DFT results

Crystal & Space group & Case & measured & Theory & Remark & Result \\
\hline
K2Na2ThO4 & C2/m & - & - & HSE06 & - & unit cell dimension a 12.69 Å; cell parameter along the b axis 3.717 Å; c 8.905 Å; crystallographic density D$_{x}$ 4.160 g/cm^3; avg. NN distance r$_{NN}$ 2.395 Å; angle β between the conventional lattice vectors a and c 127.0 deg \\
triclinic ordered Zr$_{0.6}$Ti$_{0.4}$S$_{2}$ & P$\bar{1}$ & nitrogen at the sulfur position ($\mathrm{N_{S}}$) (site 3 of 5), substitution level 1/20 & - & HSE06+D3(BJ) & - & calculated largest energy gap near the Fermi level 1.100 eV; calculated highest occupied to lowest unoccupied eigenvalue gap 0.000 eV \\
orthorhombic Au2 Se4 Si1 Zn1 & Pmn2$_{1}$ & - & - & PBEsol & - & ΔE$_{f}$ -0.24 eV per atom \\
cubic Bi2 Pd1 & Fm$\bar{3}$m & neutral palladium-on-bismuth antisite defect ($\mathrm{Pd_{Bi}}$), supercell size: 24 atoms & - & SCAN & - & DOS near E$_{F}$ (about ±0.4 eV) 0.459 states/eV per atom \\
orthorhombic Ca3 O1 Si1 & Imma & titanium at the calcium position ($\mathrm{Ti_{Ca}}$) (11-fold site), Ti doping level: 8.33% & - & r2SCAN & doubtful: the moment doesn't fit the electron count, so bands are partly filled on this k-mesh & net μ$_{spin}$ per cell 1.778 Bohr magnetons; largest local spin magnetic moment μ$_{spin}$ 1.083 Bohr magnetons \\
rhombohedral Ir2 Ru1 Y4 (10$\bar{1}$1) & R$\bar{3}$m & 8.1 Å slab & - & r2SCAN & - & calculated VBM–CBM gap 0.00 eV \\
Heusler TiCo$_{2}$Al & Fm$\bar{3}$m & - & ordered moment = 0.35 μB (for Co) & HSE06 & doubtful & DOS near E$_{F}$ (about ±0.4 eV) 0.276 states/eV per atom; largest local spin magnetic moment μ$_{spin}$ 1.124 Bohr magnetons \\
monoclinic ordered Ge$_{0.6875}$Si$_{0.3125}$ & Cm & neutral germanium vacancy ($\mathrm{V_{Ge}}$) (site 8 of 11), supercell size: 48 atoms & - & r2SCAN & - & calculated highest occupied to lowest unoccupied eigenvalue gap 0.000 eV \\
rhombohedral ordered Sn$_{0.25}$Ge$_{0.75}$Te & R3m & aluminum at the germanium position ($\mathrm{Al_{Ge}}$), substitution level 1/12 & - & r2SCAN & - & unit cell dimension a 8.502 Å; c 11.31 Å; ⟨d$_{NN}$⟩ (dopant site, 6-fold coordination) 3.029 Å; lattice volume change on a per-atom basis -0.785 % \\
tetragonal Cu1 Sb2 U1 (101) & P4/nmm & 3.9 Å slab & - & r2SCAN & doubtful: the cell isn't fully relaxed & net magnetization 0.77 μB per atom \\
orthorhombic C2 Ca1 Mn2 & Fddd & - & - & PBEsol & - & DOS near E$_{F}$ (about ±0.4 eV) 0.692 states/eV per atom; electron spin polarization in an energy window around E$_{F}$ -42.85 %; largest local spin magnetic moment μ$_{spin}$ 0.823 Bohr magnetons \\
chalcopyrite ZnGeAs$_{2}$ & I$\bar{4}$2d & - & volume = 22.40 Å³/atom (diffraction) & HSEsol & - & mean atomic volume 22.1 A^3/atom \\